{"formula": "Cd4S2SeTe", "sg": "C2/m", "xc": "DFT (r2SCAN)", "density of states within about 0.2 eV of the Fermi level [states/eV per atom]": 0.111}
{"formula": "WSbBi", "sg": "Pmn21", "xc": "DFT-PBE", "volume [Å³ per atom]": 25.6}
{"formula": "W3MoO12", "sg": "Pmm2", "case": "uniaxially strained by -1.5% along [001]", "xc": "HSE06@PBE", "calculated smallest direct gap [eV]": 2.008}
{"formula": "Cs2InGaSe4", "sg": "I-42m", "xc": "DFT-PBEsol", "elastic Debye temperature [K]": 158.9}
{"formula": "In2GaAlS6", "sg": "P-6m2", "case": "under 1 GPa", "xc": "PET-MAD-S 1.6 (machine-learned potential)", "volume [Å³ per atom]": 20.7}
{"formula": "In6GaAlN8", "sg": "P3m1", "case": "(0001) biaxial strain, ε_∥ = +3%, ε_⊥ = 0", "xc": "DFT (LDA)", "remark": "doubtful", "energy relative to the unstrained cell [meV/atom]": 26.61}
{"formula": "Ta2Re2SeTe7", "sg": "P3m1", "case": "under 1.5 GPa", "xc": "rVV10", "volume [Å³ per atom]": 25.9}
{"formula": "HfZr4N5", "sg": "I4/m", "xc": "DFT (LDA)", "volume [Å³ per atom]": 11.5}
{"formula": "SnSi3C2Ge2", "sg": "Pm", "case": "+2.4% shear strain between [001] and [010]", "xc": "DFT (r2SCAN)", "remark": "doubtful: the k-mesh, or the interpolation on it, may be too coarse", "density of states within about 0.2 eV of the Fermi level [states/eV per atom]": 0.210}
{"formula": "CsCdBr3", "sg": "P63/mmc", "xc": "DFT (LDA)", "volume [Å³ per atom]": 31.8, "experiment": "CsCdBr3 (P63mc): volume = 34.87 Å³/atom (293 K, diffraction)"}
{"formula": "rock-salt ScN", "sg": "Fm-3m", "xc": "PBE+D3(BJ)", "volume [Å³ per atom]": 11.2, "experiment": "volume = 10.94 Å³/atom (diffraction)"}
{"formula": "AgInI2", "sg": "I4/mcm", "case": "+1% (110) biaxial strain", "xc": "DFT-PBEsol", "volume [Å³ per atom]": 31.6}
{"formula": "RuNiSnSi", "sg": "Pmn21", "xc": "DFT-PBE", "lattice constant a [Å]": 3.682, "lattice constant b [Å]": 6.275, "lattice constant c [Å]": 5.525, "density [g/cm³]": 7.975, "mean distance to the nearest neighbour [Å]": 2.414, "shortest distance from Ru to its first shell of neighbours [Å]": 2.357}
{"formula": "B20 NiSi", "sg": "P213", "case": "-1.6% (001) biaxial strain", "xc": "DFT-PBE", "volume [Å³ per atom]": 11.4, "experiment": "unstrained NiSi (Pnma): volume = 12.09 Å³/atom (diffraction)"}
{"formula": "CaSrHf2O6", "sg": "Pmm2", "xc": "MACE-MPA-0 (machine-learned potential)", "volume [Å³ per atom]": 14.2}
{"formula": "rock-salt TiN", "sg": "Fm-3m", "case": "-1% (001) biaxial strain", "xc": "GFN1-xTB (tight binding)", "remark": "without LO-TO splitting", "highest zone-center phonon frequency [cm⁻¹]": 312}
{"formula": "FeCoNi2", "sg": "F-43m", "xc": "MACE-MPA-0 (machine-learned potential)", "lowest optical phonon at the zone centre (negative if imaginary) [cm⁻¹]": 179.9}
{"formula": "Ta2O5", "sg": "Cm", "case": "uniaxially strained by +0.8% along [001]", "xc": "DFT-PBE", "volume [Å³ per atom]": 13.2, "experiment": "unstrained Ta2O5 (Pmmm): volume = 12.73 Å³/atom (diffraction)"}
{"formula": "TaNb2VO10", "sg": "Pm", "case": "-1.5% uniaxial strain along [100]", "xc": "PBE+D3(BJ)", "remark": "doubtful", "mean electron effective mass [electron masses]": 1.56}
{"formula": "alpha-quartz BeF2", "sg": "P3121", "xc": "DFT-PBEsol", "remark": "doubtful", "hole mass (harmonic mean over directions) [m_e]": 7.146}
{"formula": "Mo6PbS8 Chevrel phase", "case": "-1.5% (0001) biaxial strain", "xc": "DFT-PBEsol", "energy relative to the unstrained cell [meV/atom]": 3.882, "mean in-plane stress, positive in tension [GPa]": -2.236}
{"formula": "La2MoN2O2", "sg": "P-6m2", "case": "under 10 GPa", "xc": "LAK", "net magnetic moment [μB per atom]": 0.18}
{"formula": "Na3VO4", "sg": "I-42m", "xc": "DFT-PBE", "volume [Å³ per atom]": 15.3}
{"formula": "ZnV2O6", "sg": "C2", "case": "+1.5% axial strain along [001] at fixed cross-section", "xc": "DFT-PBE", "remark": "doubtful", "hole mass (harmonic mean over directions) [m_e]": 3.091}